{"compound": "Ge2NBr", "space_group": "Pmn21", "system": "2D sheet, 1L nanosheet", "method": "rev-vdW-DF2", "energy of formation [eV/atom]": -0.16}
{"compound": "Hf6C5", "space_group": "C2/m", "method": "PET-OMAD-S (machine-learned potential)", "energy of formation [eV/atom]": -0.97}
{"compound": "Ca2Si3C", "space_group": "R32", "method": "PBE", "energy of formation [eV/atom]": -0.10}
{"compound": "HgZn2Te3", "space_group": "P3m1", "method": "PET-OMat-S+D3(BJ) (machine-learned potential)", "energy of formation [eV/atom]": -0.27}
{"compound": "SrAgSeF", "space_group": "P4/nmm", "method": "SevenNet-0 (machine-learned potential)", "energy of formation [eV/atom]": -2.03}
{"compound": "Pd3Ni3Ge2Si", "space_group": "Pm", "method": "r2SCAN", "remark": "doubtful: it includes the strain energy of another functional's geometry", "energy of formation [eV/atom]": -0.44}
{"compound": "PbSi2Ge3", "space_group": "I-4m2", "method": "LDA", "remark": "doubtful: it includes the strain energy of another functional's geometry", "energy of formation [eV/atom]": 0.19}
{"compound": "Mg3Zn2O5", "space_group": "Immm", "method": "PBEsol+D3(BJ)", "remark": "doubtful: it includes the strain energy of another functional's geometry", "energy of formation [eV/atom]": -2.33}
{"compound": "HfZrSe3Te", "space_group": "Pm", "system": "sheet, 1 layer", "method": "PBEsol", "remark": "doubtful: it includes the strain energy of another functional's geometry", "energy of formation [eV/atom]": -1.18}
{"compound": "Al2AsSb", "space_group": "P3m1", "method": "PBE+D2", "remark": "doubtful: it includes the strain energy of another functional's geometry", "energy of formation [eV/atom]": -0.25}
{"compound": "Cu2InScO4", "space_group": "P-3m1", "method": "MACE-MPA-0 (machine-learned potential)", "energy of formation [eV/atom]": -1.89}
{"compound": "WV3O8", "space_group": "Pmm2", "method": "PBEsol", "energy of formation [eV/atom]": -2.24}
{"compound": "Sn2Pb6Se5S3", "space_group": "Pm", "method": "PBEsol", "energy of formation [eV/atom]": -0.52}
{"compound": "PbBr2", "space_group": "R-3m", "method": "LDA", "remark": "doubtful: it includes the strain energy of another functional's geometry", "energy of formation [eV/atom]": -1.11, "experiment": "PbBr2 (Pnma): formation enthalpy = -278.7 kJ/mol (standard enthalpy quoted from a thermochemical table)"}
{"compound": "RuAl2", "space_group": "I4/mmm", "method": "PBE", "remark": "doubtful: it includes the strain energy of another functional's geometry", "energy of formation [eV/atom]": -0.66}
{"compound": "VPd3Ni2Si2Ge", "space_group": "Pm", "method": "SevenNet-l3i5 (machine-learned potential)", "energy of formation [eV/atom]": -0.51}
{"compound": "BiGaTa2Se8", "space_group": "P2", "method": "optB88-vdW", "remark": "doubtful: it includes the strain energy of another functional's geometry", "energy of formation [eV/atom]": -0.54}
{"compound": "M-YTaO4", "method": "MACE-MPA-0+D3(BJ) (machine-learned potential)", "energy of formation [eV/atom]": -3.48, "experiment": "formation enthalpy = -2067 kJ/mol (powder, 298 K, oxide melt solution calorimetry)"}
{"compound": "Hf2ZrS2Se2Te2", "space_group": "C2", "method": "vdW-DF-cx", "remark": "doubtful: it includes the strain energy of another functional's geometry", "energy of formation [eV/atom]": -1.28}
{"compound": "GaAlP2", "space_group": "R3m", "method": "PBEsol", "remark": "doubtful: it includes the strain energy of another functional's geometry", "energy of formation [eV/atom]": -0.48}
{"compound": "AgInTe2 chalcopyrite", "method": "LDA", "energy of formation [eV/atom]": -0.21, "experiment": "formation enthalpy = -115 kJ/mol (at 298 K, by electromotive force measurements)"}
{"compound": "CdZnTe2", "space_group": "P3m1", "method": "PBEsol", "energy of formation [eV/atom]": -0.37}
{"compound": "Na2ZrMoO6", "space_group": "R3", "method": "revTPSS", "remark": "doubtful: it includes the strain energy of another functional's geometry", "energy of formation [eV/atom]": -2.34}
{"compound": "In3Ga3P5Sb", "space_group": "Pm", "method": "LDA", "remark": "doubtful: it includes the strain energy of another functional's geometry", "energy of formation [eV/atom]": -0.20}
{"compound": "MoO2", "space_group": "Fd-3m", "method": "r2SCAN", "energy of formation [eV/atom]": -1.69, "experiment": "MoO2 (monoclinic, P21/c): formation enthalpy = -589 kJ/mol"}
{"compound": "Sn2PtS4Se2", "space_group": "P3m1", "method": "PBE+D3(BJ)", "energy of formation [eV/atom]": -0.45}
{"compound": "TaVC2", "space_group": "P4/mmm", "method": "PBEsol", "remark": "doubtful: it includes the strain energy of another functional's geometry", "energy of formation [eV/atom]": -0.59}
{"compound": "InGaP2", "space_group": "P3m1", "method": "PBEsol", "remark": "doubtful: it includes the strain energy of another functional's geometry", "energy of formation [eV/atom]": -0.25}
{"compound": "MgGeBr6", "space_group": "R3", "method": "SevenNet-0+D3(BJ) (machine-learned potential)", "energy of formation [eV/atom]": -1.14}
{"compound": "SnSi3", "space_group": "P3m1", "method": "MACE-MPA-0 (machine-learned potential)", "energy of formation [eV/atom]": 0.13}
{"compound": "Ga5P2As3", "space_group": "Imm2", "method": "PBEsol", "energy of formation [eV/atom]": -0.35}
{"compound": "LaLuO3", "space_group": "P3m1", "method": "MACE-MPA-0+D3(BJ) (machine-learned potential)", "energy of formation [eV/atom]": -3.71}